Calculated properties

With GGA-PBE, we obtain for ZnV$_4$C$_3$ (P6$_3$/mmc, No. 194) a cell volume per atom of 10.6 Å3/atom. With GGA-PBEsol, we obtain for SnMn$_6$GeC$_2$ (P4/mmm, No. 123) (-4.5% (001) biaxial strain) a lattice parameter along the a axis of 3.623 angstrom, a lattice constant c of 7.782 angstrom, a ρ of 8.861 g/cm³, an average nearest-neighbor distance of 1.990 angstrom, a shortest center-to-vertex distance in the Mn coordination polyhedron of 1.815 angstrom and a distance from manganese to the furthest atom in its first coordination sphere of 1.958 angstrom. Calculations on Fe3CoNi2 (C2/m) (+2% uniaxial strain along [001], other dimensions held) with PET-OMat-S (machine-learned potential) yield an E$_{strain}$ of 4.082 meV per atom and an axial stress under uniaxial loading (tensile positive) of 5.509 GPa. With revPBE, we obtain for AlVNa$_2$O$_4$ (C2/m, No. 12) (nonmagnetic calculation) a calculated band gap E$_g$ of 0.00 eV. Calculations on a free-standing 2D crystal of ZnAl$_2$Se$_4$ (zinc aluminum selenide) (using the ZnAl$_2$S$_4$ cell parameters) with GGA-PBEsol (remark: doubtful) yield a work function of 3.17 eV. Calculations on Si$_3$N$_4$ (silicon nitride) (P6$_3$/m, No. 176) (p = 15 GPa, P63 before relaxation) with HSE06@PBE yield a calculated direct band gap of 6.258 eV. As measured, Si3N4 (cubic spinel, Fd-3m) at ambient pressure has a band gap of 4.8 eV (powder, soft X-ray absorption and emission spectroscopy). Calculations on HfSi5C6 (P3m1) with GGA-PBEsol yield a harmonic mean of the directional hole effective masses of 0.772 m_0. With GGA-PBEsol, we obtain for AlMn$_3$Pt$_4$ (Im$\bar{3}$m, No. 229) (using the Ni$_4$Mn$_3$Al cell parameters) a magnetization M of 1.37 μB/atom. With GGA-PBE, we obtain for CoNiCu2 (P4mm) a magnetization M of 0.51 μB/atom. With PET-OMat-S (machine-learned potential), we obtain for Zn$_7$HgSeTe$_7$ (Pm, No. 6) (-2% uniaxial strain parallel to [001]) an E$_{strain}$ of 2.934 meV per atom and an axial stress under uniaxial loading (tensile positive) of -1.583 GPa. Calculations on Co$_2$PtFe$_3$ (P4/mmm, No. 123) with GGA-PBE yield a ΔH$_f$ of -0.09 eV/atom. Calculations on In$_2$CO (P$\bar{6}$m2, No. 187) with GGA-PBEsol yield an average DOS within approximately ±0.2 eV of the Fermi level of 0.129 states/eV per atom. With PBE+D3(BJ), we obtain for B$_4$N$_3$Sb (Imm2, No. 44) a cell volume per atom of 13.3 Å3/atom. With PBE+D4, we obtain for S (sulfur) (P3$_1$21, No. 152) (+2.4% (11$\bar{2}$0) biaxial strain) (remark: without LO-TO splitting) a top zone-centre optical mode of 453 cm⁻¹. Experiment gives unstrained S (orthorhombic (rhombic), Fddd) a highest zone-centre phonon of 473 cm⁻¹ (polycrystal, 300 K, Raman-active Ag internal mode, Raman scattering). With RPBE, we obtain for TiN (titanium nitride) ((110) plane strained biaxially by +2%, remaining dimensions unchanged) an average DOS within approximately ±0.2 eV of the Fermi level of 0.469 states/eV per atom, a mean Fermi velocity ⟨v$_F$⟩ of 6.453 10⁵ m/s, an E$_{strain}$ of 14.25 meV per atom and a mean in-plane normal stress in the tension-positive convention of 11.49 GPa. With DFT-LDA, we obtain for PbGeCSe (R3m, No. 160) (under 2 GPa) (remark: doubtful) a m$_e$* of 0.14 m_0.